Simulation summary

β-brass (ZnCu), -1.5% (111) biaxial strain / PBEsol / unit-cell parameter a 2.893 angstrom / ρ_calc 8.843 g/cm3 / average nearest-neighbor distance 2.492 angstrom / minimum first-shell coordination distance d_min of Cu 2.492 angstrom / d_max from Cu to its first coordination shell 2.546 angstrom / (111) out-of-plane strain 0.921 %; vs observed: unstrained ZnCu (zhanghengite, Pm-3m): density 8.32 g/cm³ (calculated from X-ray cell); unstrained ZnCu (β' (β-brass), CsCl type, Pm-3m): a = 2.95 Å (298 K)
monoclinic SbTeSe₄ in P2/m / r²SCAN+D3(BJ) / unit-cell parameter a 6.607 angstrom / b-axis length 3.863 angstrom / c lattice constant 6.755 angstrom / ρ_calc 5.824 g/cm3 / average nearest-neighbor distance 2.793 angstrom
chalcopyrite zinc silicon arsenide, [001] axis strained uniaxially by +3.6% / HSE06 / unit-cell parameter a 5.563 angstrom / c lattice constant 11.31 angstrom / ρ_calc 4.615 g/cm3 / average nearest-neighbor distance 2.400 angstrom / minimum first-shell coordination distance d_min of Zn 2.471 angstrom / d_max from Zn to its first coordination shell 2.471 angstrom; vs observed: unstrained ZnSiAs2 (I-42d): a = 5.606 Å; unstrained ZnSiAs2 (chalcopyrite, I-42d): density 4.7 g/cm³
orthorhombic AlAgCu₄Co₂ in Pmm2 / PBEsol / unit-cell parameter a 2.641 angstrom / b-axis length 3.445 angstrom / c lattice constant 10.57 angstrom / ρ_calc 8.752 g/cm3 / average nearest-neighbor distance 2.503 angstrom
triclinic H₃Se₂ in P1 / HSE06+D3 (remark: doubtful: two programs disagree under rev-vdW-DF2) / unit-cell parameter a 4.467 angstrom
cubic VNbF₆ in Fm3̄m / r²SCAN (remark: not the ground state) / unit-cell parameter a 8.047 angstrom / ρ_calc 3.286 g/cm3 / average nearest-neighbor distance 1.991 angstrom
cubic FeBe₄Ge in F4̄3m / r²SCAN / unit-cell parameter a 5.936 angstrom / ρ_calc 5.226 g/cm3 / average nearest-neighbor distance 2.207 angstrom
monoclinic WHfO₅ in C2/m, [001] axis strained uniaxially by +1% / r²SCAN / unit-cell parameter a 7.696 angstrom / b-axis length 7.792 angstrom / c lattice constant 6.914 angstrom / ρ_calc 7.447 g/cm3 / average nearest-neighbor distance 1.887 angstrom / minimum first-shell coordination distance d_min of O 1.846 angstrom
Ti2Rh2Co2ZnAl in P-4m2, P-4m2 order with 67% unlike pairs / r²SCAN / unit-cell parameter a 4.093 angstrom / c lattice constant 6.229 angstrom / ρ_calc 8.143 g/cm3 / average nearest-neighbor distance 2.561 angstrom
hexagonal ZnCsP in P6̄m2, [11̄00] axis strained uniaxially by -2.4% / HSE06 / unit-cell parameter a 4.062 angstrom / c lattice constant 5.837 angstrom / ρ_calc 4.494 g/cm3 / average nearest-neighbor distance 2.806 angstrom / minimum first-shell coordination distance d_min of Cs 3.727 angstrom / d_max from Cs to its first coordination shell 4.159 angstrom
NiSbO2 in C2221, spins ferromagnetic / r²SCAN / unit-cell parameter a 5.152 angstrom / b-axis length 8.571 angstrom / c lattice constant 4.918 angstrom / ρ_calc 6.497 g/cm3 / average nearest-neighbor distance 2.024 angstrom
Ag2ZnSiSe2Te2 in C2, +1% uniaxial strain along [100] / r²SCAN / unit-cell parameter a 14.07 angstrom / b-axis length 5.800 angstrom / c lattice constant 5.779 angstrom / ρ_calc 5.569 g/cm3 / average nearest-neighbor distance 2.478 angstrom / minimum first-shell coordination distance d_min of Ag 2.660 angstrom
tetragonal Ni₂Ce₃B₂N₃ in I4/mmm, -1% (001) biaxial strain / r²SCAN / unit-cell parameter a 3.528 angstrom / c lattice constant 20.33 angstrom / ρ_calc 7.894 g/cm3 / average nearest-neighbor distance 2.006 angstrom / minimum first-shell coordination distance d_min of N 1.474 angstrom / d_max from N to its first coordination shell 2.586 angstrom; vs observed: unstrained Ni2Ce3B2N3 (I4/mmm): a = 3.57, c = 20.25 Å (295 K, X-ray powder diffraction)
orthorhombic Bi₂GeO₅ in Cmc2₁ / r²SCAN / unit-cell parameter a 15.73 angstrom / b-axis length 5.521 angstrom / c lattice constant 5.399 angstrom / ρ_calc 8.081 g/cm3 / average nearest-neighbor distance 1.962 angstrom; vs observed: a = 15.667, b = 5.493, c = 5.376 Å (diffraction, on the paper's own axes)
orthorhombic RuNb₁₁ in Immm / r²SCAN / unit-cell parameter a 4.671 angstrom / b-axis length 6.556 angstrom / c lattice constant 13.72 angstrom / ρ_calc 8.877 g/cm3 / average nearest-neighbor distance 2.787 angstrom
TaFeGa5 in P4/mmm / r²SCAN / unit-cell parameter a 4.037 angstrom / c lattice constant 6.506 angstrom / ρ_calc 9.168 g/cm3 / average nearest-neighbor distance 2.516 angstrom / minimum first-shell coordination distance d_min of Ta 2.815 angstrom / d_max from Ta to its first coordination shell 2.855 angstrom
InB3NP3 in Pm, at 9 GPa / r²SCAN / unit-cell parameter a 5.477 angstrom / b-axis length 2.624 angstrom / c lattice constant 7.275 angstrom / ρ_calc 4.271 g/cm3 / average nearest-neighbor distance 1.852 angstrom / minimum first-shell coordination distance d_min of N 1.479 angstrom
rhombohedral Zn₄Hg₃Te₇ in R3m, -3% (0001) biaxial strain / r²SCAN / unit-cell parameter a 4.324 angstrom / c lattice constant 78.43 angstrom / ρ_calc 6.892 g/cm3 / average nearest-neighbor distance 2.679 angstrom / minimum first-shell coordination distance d_min of Te 2.629 angstrom / d_max from Te to its first coordination shell 2.795 angstrom
tetragonal Ni₉MoAs₂ in P4/mmm / r²SCAN / unit-cell parameter a 3.556 angstrom / c lattice constant 10.82 angstrom / ρ_calc 9.391 g/cm3 / average nearest-neighbor distance 2.507 angstrom / minimum first-shell coordination distance d_min of Ni 2.490 angstrom / d_max from Ni to its first coordination shell 2.587 angstrom
rhombohedral Cr₆Fe₇ in R3̄m, +1% (0001) biaxial strain / PBEsol (remark: doubtful) / unit-cell parameter a 4.540 angstrom / c lattice constant 23.80 angstrom / ρ_calc 8.242 g/cm3 / average nearest-neighbor distance 2.301 angstrom / minimum first-shell coordination distance d_min of Fe 2.234 angstrom / d_max from Fe to its first coordination shell 2.702 angstrom
tetragonal IrRhSrGe₂ in I4̄m2 / r²SCAN / unit-cell parameter a 4.197 angstrom / c lattice constant 10.84 angstrom / ρ_calc 9.179 g/cm3 / average nearest-neighbor distance 2.624 angstrom / minimum first-shell coordination distance d_min of Sr 3.298 angstrom / d_max from Sr to its first coordination shell 3.428 angstrom
monoclinic InB₃P₃As in Cm / r²SCAN / unit-cell parameter a 13.00 angstrom / b-axis length 3.441 angstrom / c lattice constant 6.137 angstrom / ρ_calc 4.244 g/cm3 / average nearest-neighbor distance 2.070 angstrom / angle between the a and c axes of the conventional cell 116.0 degrees
rhombohedral Y₂Mg₃O₆ in R3m / r²SCAN / unit-cell parameter a 3.544 angstrom / c lattice constant 41.37 angstrom / ρ_calc 3.839 g/cm3 / average nearest-neighbor distance 2.019 angstrom
orthorhombic NiPdFe₃Mn₃ in Cmcm, P = 4.5 GPa / PBEsol / unit-cell parameter a 7.969 angstrom / b-axis length 8.021 angstrom / c lattice constant 5.799 angstrom / ρ_calc 8.914 g/cm3 / average nearest-neighbor distance 2.438 angstrom / minimum first-shell coordination distance d_min of Ni 2.406 angstrom